Calculated properties

At the r2SCAN meta-GGA level, 2H-AgGaO2 [P63/mmc] shows a shear elastic modulus of 48.9 GPa, a Young's modulus of 133 GPa, a Poisson's ratio σ of 0.36, a ρ of 7.27 g/cm^3, a bulk modulus B of 157 GPa and an A^U of 7.3. Experiment gives AgGaO2 (delafossite, R-3m) a bulk modulus of 172 GPa (powder, high-pressure X-ray diffraction). According to r2SCAN+rVV10, bismuth indium sulfide (BiIn2S4) [P4/nnc] has a shear elastic modulus of 15.1 GPa, a Young's modulus of 37.1 GPa, a Poisson's ratio σ of 0.23, a ρ of 4.98 g/cm^3, a bulk modulus B of 21.6 GPa and an A^U of 1.8. According to r2SCAN meta-GGA, aluminum chromium sulfide (Al2CrS4) [P-1] has a shear elastic modulus of 41.5 GPa, a Young's modulus of 104 GPa, a Poisson's ratio σ of 0.25, a ρ of 3.13 g/cm^3, a bulk modulus B of 65.2 GPa and an A^U of 1.3. In experiments on Al2CrS4 (spinel, Fd-3m), the density is 3.19 g/cm³ (X-ray density). According to r2SCAN meta-GGA, lanthanum niobium oxide (La3NbO7) [Cmcm] has a shear elastic modulus of 70.2 GPa, a Young's modulus of 178 GPa, a Poisson's ratio σ of 0.27, a ρ of 6.27 g/cm^3, a bulk modulus B of 124 GPa and an A^U of 0.32. Experiment gives it a Poisson's ratio of 0.267 (polycrystal, 97.3% dense, ultrasonic pulse-echo). At the r2SCAN meta-GGA level, intermetallic Sc3Pd2PtIn3 [P-62m] shows a shear elastic modulus of 32.0 GPa, a Young's modulus of 87.4 GPa, a Poisson's ratio σ of 0.37, a ρ of 8.40 g/cm^3, a bulk modulus B of 105 GPa and an A^U of 0.64. At the r2SCAN meta-GGA level, ullmannite-type PdSbS [P2_13] shows a shear elastic modulus of 36.5 GPa, a Young's modulus of 97.0 GPa, a Poisson's ratio σ of 0.33, a ρ of 7.10 g/cm^3, a bulk modulus B of 94.6 GPa and an A^U of 0.17. At the r2SCAN+rVV10 level, CaSb4Te7 [P-3m1] shows a shear elastic modulus of 20.3 GPa, a Young's modulus of 50.4 GPa, a Poisson's ratio σ of 0.24, a ρ of 5.98 g/cm^3, a bulk modulus B of 30.3 GPa and an A^U of 1.5. At the r2SCAN meta-GGA level, LuBiO3 [R3c] shows a shear elastic modulus of 30.9 GPa, a Young's modulus of 79.0 GPa, a Poisson's ratio σ of 0.28, a ρ of 9.41 g/cm^3, a bulk modulus B of 56.1 GPa and an A^U of 1.7. At the r2SCAN+rVV10 level, Sr2Ge2Bi [Cmmm] shows a shear elastic modulus of 18.0 GPa, a Young's modulus of 47.6 GPa, a Poisson's ratio σ of 0.33, a ρ of 6.17 g/cm^3, a bulk modulus B of 45.2 GPa and an A^U of 2.5. According to r2SCAN meta-GGA, magnesium rhodium silicide (Mg3Rh3Si8) [F-43m] has a shear elastic modulus of 52.4 GPa, a Young's modulus of 138 GPa, a Poisson's ratio σ of 0.32, a ρ of 4.47 g/cm^3, a bulk modulus B of 125 GPa and an A^U of 0.09. According to r2SCAN+rVV10, Sb2Te2S [R-3m] has a shear elastic modulus of 19.8 GPa, a Young's modulus of 49.2 GPa, a Poisson's ratio σ of 0.24, a ρ of 5.88 g/cm^3, a bulk modulus B of 28.1 GPa and an A^U of 1.8. At the r2SCAN meta-GGA level, intermetallic Y2MnAl3 [P6_3/mmc] shows a shear elastic modulus of 64.2 GPa, a Young's modulus of 151 GPa, a Poisson's ratio σ of 0.18, a ρ of 4.31 g/cm^3, a bulk modulus B of 78.8 GPa and an A^U of 0.00.